NbBi in I4<sub>1</sub>md, no. 109 by PET-MAD-S 1.6 (machine-learned potential) => lowest optical phonon at the zone centre (negative if imaginary) 94.04 cm⁻¹
TaV<sub>3</sub>O<sub>8</sub> in Amm2, no. 38, +1% uniaxial strain along [010] by MACE-MPA-0 (machine-learned potential) => energy relative to the unstrained cell 0.488 meV/atom, uniaxial stress, positive in tension 1.204 GPa
GaSe, 2D form, on the lattice of GaTe by HSE06 => calculated band gap 1.69 eV
Si in Pm-3m by PBEsol => volume 15.9 Å³/atom; vs observed: Si (Fd-3m): volume = 20.02 Å³/atom (298 K, diffraction)
rock salt LaP by PET-OMAD-S (machine-learned potential) => volume 26.9 Å³/atom; vs observed: volume = 27.34 Å³/atom (diffraction)
GaAlO<sub>3</sub> in Cm, no. 8, +3% uniaxial strain along [001] by rev-vdW-DF2 => mean electron mass 0.31 m_e
InAl<sub>2</sub>As<sub>3</sub> in P3m1, no. 156 by LDA => calculated smallest direct gap 0.686 eV
Al<sub>3</sub>P<sub>2</sub>As in Imm2, no. 44 by PBE => volume 21.8 Å³/atom
ordered Ca<sub>0.5</sub>Sr<sub>0.5</sub>O<sub>2</sub> in I422, no. 97, +1.5% uniaxial strain along [001] by PBEsol => calculated band gap 2.59 eV
PbGe<sub>7</sub> in Pmm2, no. 25 by PBEsol+D3(BJ) => density of states within about 0.4 eV of the Fermi level 0.124 states/eV per atom
BeS2 in Cccm, +4.5% biaxial strain in the (001) plane, other dimensions held by PBEsol => lowest optical phonon at the zone centre (negative if imaginary) 125.6 cm⁻¹
rock-salt ZrC in Fm-3m, +4.5% uniaxial strain along [001], other dimensions held by LDA (remark: without LO-TO splitting) => top optical phonon 451 cm-1; vs observed: unstrained ZrC (Fm-3m): zone-centre TO phonon = 13 THz (zone-centre optical mode, TO and LO not distinguished)
ZrP in Fm-3m, at 5 GPa by r2SCAN => volume 17.9 Å³/atom; vs observed: ZrP (Fm-3m) at ambient pressure: volume = 18.30 Å³/atom (diffraction)
PbZnSe<sub>2</sub> in R-3m, no. 166, -1.2% biaxial strain in the (0001) plane by r2SCAN (remark: doubtful) => density of states within about 0.2 eV of the Fermi level 0.031 states/eV per atom
W<sub>2</sub>MoReTe<sub>8</sub> in Pm, no. 6 by PET-OMat-S (machine-learned potential) (remark: doubtful: it includes the strain energy of another functional's geometry) => energy of formation -0.10 eV/atom
ordered MoS<sub>1.5</sub>Se<sub>0.5</sub> in P-3m1, no. 164 by r2SCAN+D3(BJ) => volume 18.5 Å³/atom